Q: What does DFT (PBEsol) give for anatase-type ZrO2 (I41/amd) (+3% biaxial strain in the (001) plane)?
A: The atomic volume is 14.6 A^3/atom.
When unstrained ZrO2 (P21/c) is measured, the volume is 11.73 Å³/atom (298 K, diffraction).

Task: estimate the DFT (PBEsol) result for TiVO4 (P21/c, No. 14) (uniaxial strain ε = -2.4% along [100]).
Answer: total magnetic moment per atom 0.17 Bohr magnetons per atom

Q: What does r2SCAN meta-GGA give for Ta2O5 (Cmmm, No. 65)?
A: The theoretical lowest direct band-gap energy E_dir is 3.213 eV.
Measurements on Ta2O5 (Amm2) find a band gap of 4.0 eV (powder, diffuse reflectance).

Q: What does PET-MAD-S 1.6 (machine-learned potential) give for TaHf2C3 (Immm, No. 71)?
A: The Hill-averaged shear modulus GH is 162.8 GPa, the aggregate Young's modulus Y (VRH) is 396.7 GPa, the polycrystalline Poisson's ratio ν (Hill average) is 0.219, the polycrystalline longitudinal sound velocity is 5.832 km/s, the transverse elastic wave velocity in the polycrystal is 3.499 km/s and the elastic-constant Debye temperature TD is 504.1 K.

Task: estimate the DFT (PBE) result for Mg2CdGe3O6 (Cm, No. 8) (under an applied pressure of 3 GPa).
Answer: theoretical lowest direct band-gap energy E_dir 1.758 eV

Q: What does r2SCAN meta-GGA give for LiAg7 (Fm-3m, No. 225) (uniaxial strain ε = +1.6% along [110])?
A: The electronic DOS in a window of about ±0.2 eV centered on the Fermi energy is 0.256 states/eV per atom.

Task: estimate the rVV10 result for W3MoSe7Te (Cm, No. 8).
Answer: atomic volume 22.1 A^3/atom

Q: What does PBE+U give for GdPd2Cd4 (P42/mnm, No. 136)?
A: The total magnetic moment per atom is 1.03 Bohr magnetons per atom.